DFT results

When B2 TiOs [Pm-3m] is calculated with DFT (PBE), the density of states within about 0.2 eV of the Fermi energy is 0.212 states/eV per atom.

We ran HSE06@PBE on wurtzite AlN [P6_3mc] (biaxial ε∥ = +1%, (0001) plane) and found that its calculated band-gap energy is 5.31 eV. As measured, unstrained AlN (P63mc) has a band gap of 6.1 eV.

We ran DFT (r2SCAN) on K2CdCl4 [I4/mmm] and found that its conduction-band effective mass is 0.51 m₀.

We ran DFT (PBEsol) on zinc-blende ZnS [F-43m] (at 6 GPa) and found that its volume is 18.0 Å3/atom. As measured, ZnS (F-43m) at ambient pressure has a volume of 19.09 Å³/atom (diffraction).

When rock-salt BP is calculated with SevenNet-l3i5 (machine-learned potential), the volume is 10.7 Å3/atom. Measurements on BP (F-43m) find a volume of 11.68 Å³/atom (diffraction).

When Mg2LaGe2 [P-3m1] is calculated with DFT (PBEsol), the electrical resistivity at 300 K is 21.2 uOhm cm.

When K3RbCl4 [Pm-3m] is calculated with DFT (PBE), the excess enthalpy over a mechanical mixture of Fm-3m KCl and Fm-3m RbCl is 7.048 meV per atom.

When 4H-Au is calculated with PET-OMAD-S (machine-learned potential), the arithmetic mean of the Voigt and Reuss shear moduli is 21.74 GPa, the E_Hill is 62.43 GPa, the elastic stiffness c11 is 198.4 GPa, the elastic stiffness c12 is 154.2 GPa, the elastic stiffness c13 is 139.5 GPa and the elastic stiffness c33 is 194.8 GPa. Measurements on Au (Fm-3m) find a shear modulus of 27 GPa (approximate value) and a Young's modulus of 80 GPa.

When Zn2SSe [P-4m2] (biaxial ε∥ = -1%, (001) plane) is calculated with DFT (PBEsol), the calculated lowest direct bandgap is 1.555 eV.

We ran WC on hexagonal diamond Si [P6_3/mmc] (under +1.5% shear between [1-100] and [11-20]) (remark: without LO-TO splitting) and found that its highest phonon wavenumber at q = 0 (without LO–TO splitting) is 512 1/cm. In the lab, unstrained Si (4-layer polytype, P63/mmc) shows a highest zone-centre phonon of 516 cm⁻¹ (powder, Raman at room temperature).

When cubic LuH2 is calculated with DFT (PBEsol) (remark: doubtful), the speed of sound (shear waves, polycrystal) is 2.599 km/s and the ΘD (elastic) is 395.2 K. Experimentally, it has a Debye temperature of 361 K.

We ran Tersoff (force field) on zinc-blende GaAs [F-43m] (-2.4% uniaxial strain parallel to [110]) and found that its volume is 22.3 Å3/atom. Experimentally, unstrained GaAs (F-43m) has a volume of 22.59 Å³/atom (diffraction).